Calculated properties

[MACE-MPA-0 (machine-learned potential)] Al5As4Sb (I-4m2, tetragonal), Sb_i^× defect, 30-site supercell, all Δμ = 0 relative to the elemental phases: formation enthalpy = 3.01 eV
[GGA-PBE] PtNiGeSi (Pm, monoclinic), Co_Pt defect (next to 2 Ge, 2 Ni, 2 Pt and 4 Si), on 1 of 8 sublattice sites: mean density of states in a window of roughly ±0.4 eV centred on EF = 0.339 states/eV per atom
[rigid-ion Morse (force field)] MnZrO3 (manganese zirconium oxide) (R3c, rhombohedral) (remark: not the ground state): Hill shear modulus = 93.09 GPa, VRH Young's modulus = 237.5 GPa, C11 = 288.1 GPa, C12 = 108.0 GPa, C13 = 132.5 GPa, C33 = 266.7 GPa
[LDA] PtPdSe2S2 (P21/c), (010) surface, 5.6 Å film: γ_surf = 0.97 J/m²
[LDA] CoNiSi4 (cobalt nickel silicide) (I41/amd, tetragonal), (110) slab, 3.8-Å-thick slab: vacuum work function = 4.85 eV
[HSE] Ba3SrS6 (barium strontium sulfide) (Imm2, orthorhombic) (remark: doubtful: it includes the strain energy of another functional's geometry): alloy formation enthalpy from the I41md parent compounds Ba2S3 and Sr2S3 = 5.272 meV atom⁻¹
[revPBE+D3(BJ)] MgCd3Zn2O6 (magnesium cadmium zinc oxide) (P3m1, trigonal), O_i^× defect, 36-site supercell, all Δμ = 0 relative to the elemental phases (remark: doubtful: it includes the strain energy of another functional's geometry): formation enthalpy = 0.93 eV
[GGA-PBEsol] In2PO5 (P-1, triclinic), As_O defect (site 1 of 5), on 1 of 20 sublattice sites: lattice parameter a = 5.375 Å, lattice constant b = 6.432 Å, cell parameter along the c axis = 6.965 Å, d_avg (doped site to nearest atom) = 2.229 Å, per-atom volume change ΔV/V0 = 6.117 %
[GGA-PBE] Pb4S2SeTe (P2/m, monoclinic): Hill shear modulus = 26.96 GPa, VRH Young's modulus = 67.88 GPa, Hill-averaged Poisson ratio = 0.259, aggregate compressional wave velocity VP = 3.292 km/s, polycrystalline transverse sound velocity = 1.877 km/s, Debye temperature from elastic constants = 200.3 K
[CHGNet 0.3.0 (machine-learned potential)] 3C-SiC (F-43m): Hill shear modulus = 44.31 GPa, VRH Young's modulus = 124.5 GPa, C11 = 250.3 GPa, C12 = 203.7 GPa, C44 = 68.01 GPa, Hill-averaged Poisson ratio = 0.405; vs lab value: shear modulus = 186 GPa (β), Young's modulus = 450 GPa (polycrystal, CVD, average of commercial grades), C11 = 395 GPa, C12 = 136 GPa (3C), C44 = 256 GPa (β, single crystal, 298 K), Poisson's ratio = 0.17 (β)
[MS2] L12 TaCo3 (Pm-3m, cubic), (111) slab, 4.1-Å-thick slab: mean density of states in a window of roughly ±0.2 eV centred on EF = 1.382 states/eV per atom
[GGA-PBEsol] Hf2Zr4TiNbO16 (Imm2, orthorhombic): net spin moment = 0.01 Bohr magnetons per atom
[GGA-PBEsol] intermetallic Ca2AgZn (Amm2, orthorhombic), (010) slab, 6.1-Å-thick slab: avg. NN distance rNN = 2.858 Å, film thickness measured between the outermost atomic centers = 4.130 Å, minimum nearest-neighbour distance = 2.614 Å
[HSEsol] In2Ga2AlP5 (indium gallium aluminum phosphide) (R3m, rhombohedral), (11-20) slab, 7.9-Å-thick slab: calculated Eg (direct) = 2.305 eV
[GGA-PBEsol] Zn5SeTe4 (Imm2), (100) surface, 6.4 Å film: γ_surf = 0.37 J/m²
[GGA-PBEsol] LiGaS2 (lithium gallium sulfide) (P3m1, trigonal), (11-20) slab, 3.8-Å-thick slab: γ_surf = 0.29 J/m²
[GGA-PBE] SnSSe, atomically thin sheet (remark: doubtful): IP = 6.07 eV
[GGA-PBE] W2GeSi3 (Amm2), (010) surface, 6.9 Å film: vacuum work function = 4.34 eV
[GGA-PBEsol] CoPt3Si4 (cobalt platinum silicide) (Pm, monoclinic): mean density of states in a window of roughly ±0.4 eV centred on EF = 0.253 states/eV per atom
[GGA-PBEsol] rock-salt InN (Fm-3m), (110) surface, 6.6 Å film: vacuum work function = 4.50 eV
[LDA] TiC (titanium carbide) (P63/mmc, hexagonal), V_Ti^× defect, 32-atom supercell, C-rich conditions (remark: doubtful: it includes the strain energy of another functional's geometry): formation enthalpy = 7.67 eV
[LDA] MgZnF4 (magnesium zinc fluoride) (P-421m, tetragonal), (100) slab, 9.5-Å-thick slab: calculated VBM–CBM gap = 4.30 eV
[r²SCAN] chalcopyrite LiInTe2 (I-42d, tetragonal), Ga_In defect, on 1 of 8 sublattice sites: lattice parameter a = 6.476 Å, cell parameter along the c axis = 12.55 Å, avg. dopant–NN distance (4 neighbors) = 2.640 Å, per-atom volume change ΔV/V0 = -1.293 %
[r²SCAN] Hf4ZrC5 (hafnium zirconium carbide) (C2/m, monoclinic), (100) slab, 9.4-Å-thick slab: vacuum work function = 3.80 eV
[GGA-PBE] intermetallic RuRh2Al3 (P-3m1, trigonal): heat of formation = -0.99 eV/atom
[GGA-PBE] NiGe (nickel germanide), (010)-oriented film, around 10 angstroms thick, outermost nickel swapped out for cobalt: avg. NN distance rNN = 2.378 Å, geometric thickness (center to center of the outermost atoms) = 8.344 Å, nearest-neighbour separation between a substitutional atom and the host film = 2.328 Å
[GGA-PBE] WMoO6 (tungsten molybdenum oxide) (Pmn21, orthorhombic), atomically thin sheet, layer count 2: E_vac − E_CBM = 7.77 eV
[vdW-DF-C09] SnPb3Se2Te2 (C2/m, monoclinic) (remark: doubtful: it includes the strain energy of another functional's geometry): heat of formation = -0.47 eV/atom
[LAK] rutile GeO2, V_Ge^× defect, 24-atom supercell, O-rich conditions (remark: doubtful: it includes the strain energy of another functional's geometry): formation enthalpy = 6.55 eV
[PET-MAD-S 1.6 (machine-learned potential)] R8 Ge (R-3, rhombohedral), (10-10) slab, H-terminated 9.4 Å slab: surface formation energy with respect to the bulk and H2 molecules = 0.415 J/m²
[r²SCAN] intermetallic LaSc3 (Pm-3m, cubic): calculated VBM–CBM gap = 0.00 eV
[GGA-PBEsol] TeSe5 (P1, triclinic), Br_Se defect (site 5 of 5), 20% Br substitution: lattice parameter a = 4.283 Å, lattice constant b = 6.656 Å, cell parameter along the c axis = 6.747 Å, avg. dopant–NN distance (2 neighbors) = 2.935 Å, per-atom volume change ΔV/V0 = 6.405 %